| compound | space group | case | functional | remark | result | experimental value |
|---|---|---|---|---|---|---|
| FH5Li6 | C2/m | - | DFT-LDA | - | incompressibility 46 GPa | - |
| La2O2Te | P-3m1 | - | HISS | - | calculated direct gap E_g,dir 2.385 eV; harmonic mean of the directional hole effective masses 0.490 mₑ | - |
| Al3AsSb2 | P3m1 | - | GGA-PBEsol | - | cell volume per atom 27.1 A^3/atom | - |
| TeSePtS6 | Cm | - | r2SCAN+D3(BJ) | - | harmonic mean of the directional hole effective masses 0.781 mₑ; highest zone-center phonon frequency of the computed cell 343.0 cm-1 | - |
| BaO4Y2 | Fd-3m | - | GGA-PBEsol | - | enthalpy of formation -3.40 eV per atom | - |
| AgAuCuS4Sb | P222 | - | PET-MAD-S 1.6 (machine-learned potential) | without LO-TO splitting | highest-frequency Γ mode without LO–TO splitting 368 cm-1 | - |
| CuMoZr2 | P4/mmm | on the lattice of Zr2MoAu | r2SCAN meta-GGA | - | calculated band gap E_g 0.00 eV | - |
| OSc6Sn2 | P-3m1 | - | MACE-MPA-0 (machine-learned potential) | - | enthalpy of formation -1.09 eV per atom | - |
| zinc blende CdSe | F-43m | +2% uniaxial strain along [110], other dimensions held | mBEEF | - | energy difference ΔE with respect to the unstrained lattice 1.970 meV/atom; uniaxial normal stress (compression negative) 1.516 GPa | - |
| Cr2Pt3 | I4/mmm | - | r2SCAN meta-GGA | doubtful: it relaxed to a cell whose proportions differ from the given one's by over 8% | total magnetic moment per atom 1.37 μB/atom | - |
| ordered ZnS0.8Te0.2 | P3m1 | - | GGA-PBEsol | - | C44 24.84 GPa; ν_H 0.307; isotropic aggregate V_P 4.892 km s⁻¹; speed of sound (shear waves, polycrystal) 2.579 km s⁻¹; θ_D^el 312.0 K | - |
| ordered Cd0.5Mg0.25Zn0.25S0.5Se0.5 | Pm | - | r2SCAN+D3(BJ) | - | conduction-band effective mass 0.17 mₑ | - |
| As4Ga2Sr3 | C2/c | - | HISS | - | calculated band gap E_g 1.63 eV | - |
| KLi2Sb | R3m | - | r2SCAN meta-GGA | - | cell volume per atom 30.5 A^3/atom | - |
| CuCdAlS3 | Cm | - | TASK | doubtful | harmonic mean of the directional hole effective masses 1.106 mₑ | - |
| InK2LiSeTe | I212121 | - | PET-MAD-S 1.6 (machine-learned potential) | without LO-TO splitting | highest-frequency Γ mode without LO–TO splitting 328 cm-1 | - |
| IrPTe | Pca21 | - | optB88-vdW | - | conduction-band effective mass 0.62 mₑ | - |
| AlB2-type B2Ta | P6/mmm | +1.2% biaxial strain in the (10-10) plane | r2SCAN meta-GGA | - | DOS within ~0.2 eV of E_F 0.344 states/eV per atom; ⟨v_F⟩ 8.742 10⁵ m/s; energy difference ΔE with respect to the unstrained lattice 5.256 meV/atom; average in-plane stress (σ_xx + σ_yy)/2 (tensile > 0) 7.683 GPa | - |
| Cs2PbSb2 | Ibam | - | GGA-PBEsol | - | incompressibility 13 GPa | - |
| CsNaPdO2 | C2/m | - | DFT-LDA | - | enthalpy of formation -1.31 eV per atom | - |
| MgZnS2 | P3m1 | - | PBEsol+U | - | calculated direct gap E_g,dir 2.657 eV | - |
| AsCl3FRb | P1 | -1.5% biaxial strain in the (001) plane | r2SCAN0 | - | calculated direct gap E_g,dir 5.814 eV | - |
| Au5Rh3Ti4 | C2/m | - | rev-vdW-DF2 | doubtful: it includes the strain energy of another functional's geometry | mixing energy relative to TiRh2 and TiAu2 in the Cmmm structure -8.991 meV/atom | - |
| monoclinic Ga2S3 | Cc | -0.5% uniaxial strain along [010] | r2SCAN meta-GGA | - | cell volume per atom 21.9 A^3/atom | unstrained Ga2S3 (Cc): volume = 21.34 Å³/atom (294 K, diffraction) |
| Br3Cs2FHg | Immm | - | PET-MAD-S 1.6 (machine-learned potential) | without LO-TO splitting | highest-frequency Γ mode without LO–TO splitting 225 cm-1 | - |
| AgLiO4S | I-4 | - | r2SCAN meta-GGA | - | a 5.085 angstrom; c-axis lattice parameter 7.481 angstrom; mass per unit volume 3.621 g/cm³; average nearest-neighbor distance ⟨d_NN⟩ 1.675 angstrom | - |
| Zr2C | R-3m | - | r2SCAN meta-GGA | - | phonon-limited basal-plane resistivity at 300 K 21.05 μΩ cm; ρ_ph(300 K) along c 44.53 μΩ cm; λ_e-ph 0.363; electron mean free path λ (300 K) 6.326 nm | - |
| MgB2SeS3 | Cm | - | GGA-PBEsol | - | lowest Γ-point phonon frequency excluding acoustic modes (imaginary reported as negative) 52.05 cm-1 | - |
| AlPdTi | P63/mmc | - | HSE06 hybrid DFT | doubtful: it includes the strain energy of another functional's geometry | enthalpy of formation -0.77 eV per atom | - |
| ordered Zr0.5Ti1.5AgCu | I4mm | - | r2SCAN meta-GGA | - | cell volume per atom 16.3 A^3/atom | - |
| Co3Ga4Mn | P4/mmm | +3% uniaxial strain along [001], other dimensions held | r2SCAN meta-GGA | - | total magnetic moment per atom 0.62 μB/atom | - |
| LiRhSnZr | F-43m | -2.25% biaxial strain in the (001) plane, other dimensions held | SevenNet-l3i5 (machine-learned potential) | - | energy difference ΔE with respect to the unstrained lattice 15.70 meV/atom; average in-plane stress (σ_xx + σ_yy)/2 (tensile > 0) -7.065 GPa | - |